{"compound": "Pd2 Ti1 Zr1", "space_group": "P4/mmm", "method": "SevenNet-0 (machine-learned potential)", "atomic volume [Å^3/atom]": 17.6}
{"compound": "ceria (cerium(IV) oxide)", "space_group": "Fm-3m", "method": "PET-OMat-S (machine-learned potential)", "atomic volume [Å^3/atom]": 13.6, "measured": "volume 13.20 Å³/atom (diffraction)"}
{"compound": "Ba1 Pb3", "space_group": "Pm-3m", "method": "LDA", "atomic volume [Å^3/atom]": 30.7}
{"compound": "C14H4S12", "space_group": "P-1", "system": "under biaxial strain of +1.2% in the (010) plane", "method": "rVV10", "atomic volume [Å^3/atom]": 15.4, "measured": "unstrained C14H4S12 (P-1): volume 15.67 Å³/atom (292 K, diffraction)"}
{"compound": "Mo1 Os3", "space_group": "Pmmn", "system": "under biaxial strain of -0.75% in the (100) plane", "method": "HSE12s", "atomic volume [Å^3/atom]": 13.9}
{"compound": "Cl2 Hg1 Pb2 S2", "space_group": "C2/m", "system": "under biaxial strain of +3% in the (001) plane", "method": "HSE06", "atomic volume [Å^3/atom]": 34.0}
{"compound": "Li2 Mg1 S4 Sn1", "space_group": "I-42m", "method": "PET-OMAD-S (machine-learned potential)", "atomic volume [Å^3/atom]": 21.7}
{"compound": "Ge2 Mn1", "space_group": "P4/mmm", "system": "FM spin arrangement", "method": "r2SCAN", "remark": "doubtful", "atomic volume [Å^3/atom]": 16.4}
{"compound": "In1 Pd1 Sn1", "space_group": "R3m", "method": "PET-OMat-S (machine-learned potential)", "atomic volume [Å^3/atom]": 22.1}
{"compound": "Bi2 La4 Sb2 Sc1 Zr3", "space_group": "C2", "method": "PET-OMat-S (machine-learned potential)", "atomic volume [Å^3/atom]": 29.0}
{"compound": "Cs1 H4 Pt1 Rb1", "space_group": "I-4m2", "system": "+1% axial strain in the [100] direction", "method": "optB88-vdW", "atomic volume [Å^3/atom]": 22.1}
{"compound": "Ge4 La3 Rh4", "space_group": "Immm", "method": "PBEsol", "atomic volume [Å^3/atom]": 19.9}
{"compound": "Ba1 O6 Sr1 Ti1 Zr1", "space_group": "F-43m", "system": "+1.5% axial strain in the [001] direction", "method": "rigid-ion Morse (force field)", "atomic volume [Å^3/atom]": 13.5}
{"compound": "C2H8FN4O4P", "space_group": "Cc", "system": "-0.8% axial strain in the [001] direction", "method": "r2SCAN+D3(BJ)", "atomic volume [Å^3/atom]": 9.1, "measured": "unstrained C2H8FN4O4P (Cc): volume 9.40 Å³/atom (120 K, diffraction)"}
{"compound": "Cu3 Ni1 Pt2", "space_group": "P3m1", "method": "SevenNet-l3i5 (machine-learned potential)", "atomic volume [Å^3/atom]": 13.2}
{"compound": "Cu2 Ir1 Mo4 Rh1", "space_group": "P4/mmm", "method": "PET-OMat-S (machine-learned potential)", "atomic volume [Å^3/atom]": 14.3}
{"compound": "C2 Cl16 Si6", "space_group": "P-1", "system": "3 GPa", "method": "r2SCAN+D3(BJ)", "atomic volume [Å^3/atom]": 21.1}
{"compound": "Nb5Te2", "space_group": "I4/mmm", "system": "+2% biaxial strain in the (001) plane", "method": "rev-vdW-DF2", "atomic volume [Å^3/atom]": 21.4}
{"compound": "VPdPt", "space_group": "Pmmn", "method": "PBEsol", "atomic volume [Å^3/atom]": 14.0}
{"compound": "Ag1 Pd2 Sb1", "space_group": "P4/mmm", "method": "r2SCAN", "atomic volume [Å^3/atom]": 17.3}
{"compound": "Mn2IrCo2PtAl2", "space_group": "P-4m2", "method": "PBEsol", "atomic volume [Å^3/atom]": 12.7}
{"compound": "CS14", "space_group": "R-3m", "system": "at 1.5 GPa", "method": "r2SCAN+D3(BJ)", "atomic volume [Å^3/atom]": 23.2, "measured": "CS14 (R-3m) at ambient pressure: volume 25.30 Å³/atom (diffraction)"}
{"compound": "Ga1 Ir4 La2 Si3", "space_group": "P-4m2", "method": "HSE06", "atomic volume [Å^3/atom]": 17.7}
{"compound": "Cd2 Hg2 Mg1 Te5", "space_group": "I-4m2", "method": "PBEsol", "atomic volume [Å^3/atom]": 34.3}
{"compound": "γ-cuprous iodide", "space_group": "F-43m", "method": "r2SCAN+rVV10", "atomic volume [Å^3/atom]": 26.8, "measured": "volume 29.08 Å³/atom (diffraction)"}
{"compound": "osbornite (titanium mononitride)", "method": "SevenNet-0 (machine-learned potential)", "atomic volume [Å^3/atom]": 9.6, "measured": "volume 9.51 Å³/atom (diffraction)"}
{"compound": "Hg7 S2 Te5", "space_group": "R3m", "system": "0.5 GPa", "method": "PBEsol", "atomic volume [Å^3/atom]": 31.6}
{"compound": "Pd1 S6 Zr2", "space_group": "P-1", "method": "rev-vdW-DF2", "atomic volume [Å^3/atom]": 20.1}
{"compound": "Ba2SnTe3", "space_group": "C2/c", "method": "LDA", "atomic volume [Å^3/atom]": 37.9}
{"compound": "Ga6 P1 Sb5", "space_group": "Pmmm", "method": "PBEsol", "atomic volume [Å^3/atom]": 21.4}
{"compound": "Au6Mn5", "space_group": "Immm", "system": "at 16 GPa", "method": "PBEsol", "atomic volume [Å^3/atom]": 14.5}
{"compound": "SnGe11", "space_group": "C222", "method": "GFN1-xTB (tight binding)", "atomic volume [Å^3/atom]": 24.9}